Computed values

cubic Ba2BiTaO6 in Fm-3m by DD-r2SCANH with spin-orbit coupling -> calculated band gap 3.6 eV [experiment: Ba2BiTaO6 (R-3): band gap = 3.2 eV (film, 40 nm, optical absorption)]
V5Co4Ge4 in I-42m by r²SCAN -> maximum local magnetic moment 0.91 Bohr magnetons, net magnetization 0.07 T, magnitude of the spin polarisation P at the Fermi energy 94 %, energetic preference for ferromagnetism over the lowest-lying alternative ordering 4 meV per magnetic atom
BiTe2O5Br in P4/mmm by r2SCAN+rVV10 -> magnetic moment per atom 0.0 μB per atom
Cu3ZnAsO8 in R3m by r²SCAN -> volume per atom 11 A^3/atom
RbAgMnI4 in I-4 by r2SCAN+U -> crystal density 4.17 g/cm3, energy above the lowest-energy combination of other phases 15 meV atom⁻¹
Ti9V3Ga4 in R32 by PBEsol -> crystal density 5.95 g/cm3, density of states at the Fermi level 1.51 per eV per atom
Cu2Mn5O12 in P-1 by PBE -> maximum local magnetic moment 2.37 Bohr magnetons, net magnetization 0.17 T, energetic preference for ferromagnetism over the lowest-lying alternative ordering -9 meV per magnetic atom
K2SnBr6 in R-3 by r2SCAN+rVV10 -> volume per atom 32 A^3/atom